Simulation summary

Lu3ZrO (Pm-3m, no. 221) by OFR2 -> density of states within about 0.2 eV of the Fermi level 1.256 states/eV per atom
Fe3Ge (Fm-3m), +2% biaxial strain in the (110) plane by PBEsol -> density of states within about 0.2 eV of the Fermi level 0.786 states/eV per atom, mean Fermi velocity 2.799 10⁵ m/s, spin polarisation near the Fermi level -20.92 %, largest spin moment on one atom 2.577 μB, energy relative to the unstrained cell 10.97 meV/atom, mean in-plane stress, positive in tension 7.187 GPa [lab value: unstrained Fe3Ge (Pm-3m): ordered moment = 2.2 μB (for Fe, by magnetisation measurements)]
Ru2PdSi2 (P4/mbm, no. 127) by PBEsol -> density of states within about 0.2 eV of the Fermi level 0.580 states/eV per atom, shear modulus (Hill average) 78.63 GPa, Young's modulus (Hill average) 213.1 GPa, elastic constant C11 310.8 GPa, elastic constant C12 240.2 GPa, elastic constant C13 174.8 GPa
Rh2CuAl (P4/mmm, no. 123) by PBEsol+SOC -> density of states within about 0.2 eV of the Fermi level 0.997 states/eV per atom
BeAu2 (I4/mmm, no. 139) by r2SCAN -> density of states within about 0.2 eV of the Fermi level 0.239 states/eV per atom, mean Fermi velocity 11.70 10⁵ m/s, Drude plasma energy (mean over directions) 8.636 eV, Drude plasma energy (in the basal plane) 8.550 eV, Drude plasma energy (along c) 8.806 eV, resistivity times mean free path, ρλ (mean over directions) 8.740 10⁻¹⁶ Ω m²
Ti6CuSn2 (P-62m, no. 189) by optB88-vdW -> density of states within about 0.2 eV of the Fermi level 1.146 states/eV per atom
ScPt2Zn (I4/mmm, no. 139), uniaxially strained by -0.75% along [100] by SCAN+rVV10 -> density of states within about 0.2 eV of the Fermi level 0.274 states/eV per atom, mean Fermi velocity 8.105 10⁵ m/s, energy relative to the unstrained cell 0.493 meV/atom, uniaxial stress, positive in tension -1.159 GPa
A15 Nb3In by r2SCAN -> density of states within about 0.2 eV of the Fermi level 1.483 states/eV per atom
Mo3Rh (Fm-3m, no. 225) by HSE06 -> density of states within about 0.2 eV of the Fermi level 1.491 states/eV per atom, mean Fermi velocity 3.021 10⁵ m/s
Ti2CuPdGa2 (P-6m2, no. 187) by HSE06 -> density of states within about 0.2 eV of the Fermi level 0.552 states/eV per atom
Ba2CuS3 (Immm, no. 71) by MS-B86bl -> density of states within about 0.2 eV of the Fermi level 0.115 states/eV per atom
CaRhZn2 (R3m, no. 160), at the lattice parameters of CaAgZn2 by r2SCAN -> density of states within about 0.2 eV of the Fermi level 0.519 states/eV per atom, mean Fermi velocity 4.816 10⁵ m/s, Drude plasma energy (mean over directions) 4.856 eV, Drude plasma energy (in the basal plane) 5.521 eV, Drude plasma energy (along c) 3.127 eV, resistivity times mean free path, ρλ (mean over directions) 13.88 10⁻¹⁶ Ω m²
HfCu2Si2 (I4/mmm) by HSE12s+SOC -> density of states within about 0.2 eV of the Fermi level 0.184 states/eV per atom
Ti3In (I4/mmm, no. 139) by rSCAN -> density of states within about 0.2 eV of the Fermi level 0.816 states/eV per atom, mean Fermi velocity 2.684 10⁵ m/s
Ag2SbS3 (Imm2, no. 44) by r2SCAN -> density of states within about 0.2 eV of the Fermi level 0.266 states/eV per atom, shear modulus (Hill average) 9.55 GPa, Young's modulus (Hill average) 26.22 GPa, Poisson's ratio (Hill average) 0.374, longitudinal speed of sound in a polycrystal 3.064 km/s, transverse speed of sound in a polycrystal 1.376 km/s
V4Ge3Sn (R3m) by HSE12 -> density of states within about 0.2 eV of the Fermi level 0.473 states/eV per atom